SnSi7 (Amm2) by GFN1-xTB (tight binding) -> mean atomic volume 23.0 Å3/atom
strontium indate (P21/m, no. 11) by DFT (r2SCAN) -> mean atomic volume 14.7 Å3/atom [experiment: SrIn2O4 (Pnma): volume 13.10 Å³/atom (diffraction)]
Hf3In (Pm-3n) by DFT (r2SCAN) -> crystallographic density Dx 12.51 g/cm³, average nearest-neighbour interatomic distance 2.866 Å, lattice parameter along the a axis 5.568 Å, avg. NN distance at the Hf site (14 neighbors) 3.235 Å
TiPd4 (I4/m, no. 87), fixed CrPd4 cell by hybrid DFT (HSE06) -> density of states within about 0.2 eV of the Fermi energy 0.725 states/eV per atom
half-Heusler ZrNiGe, +1.5% (001) biaxial strain by DFT (LDA) -> E(ε) − E(0) 6.609 meV/atom, half-trace of the in-plane stress tensor (compression negative) 4.532 GPa
InGa5As6 (P31m, no. 157), uniaxial strain ε = +3% along [11-20] by EV93 -> calculated lowest direct bandgap 0.471 eV
CuCNTe (R3m) by DFT (LDA) -> lowest Γ-point phonon frequency excluding acoustic modes (imaginary reported as negative) 116.1 cm^-1
Sc3ZnAl2 (P4/mmm, no. 123), +3% biaxial strain parallel to (110), zero out-of-plane strain by MACE-MPA-0 (machine-learned potential) -> lowest Γ-point phonon frequency excluding acoustic modes (imaginary reported as negative) 99.05 cm^-1
HgIn2SeTe3 (P1) by r²SCAN+rVV10 (remark: doubtful: it includes the strain energy of another functional's geometry) -> formation enthalpy -0.41 eV/atom
TaRu2In (Fm-3m) by r²SCAN+rVV10 -> formation enthalpy -0.44 eV/atom
magnesium selenide (R3m, no. 160) by hybrid DFT (HSE06) -> calculated VBM–CBM gap 3.65 eV [experiment: MgSe (zinc blende, F-43m): band gap 4.05 eV (300 K)]
Ge3Si5 (R3m, no. 160), uniaxial strain ε = -0.8% along [0001] by hybrid DFT (HSE06) (remark: without LO-TO splitting) -> maximum zone-center phonon frequency (no LO-TO splitting) 505 cm^-1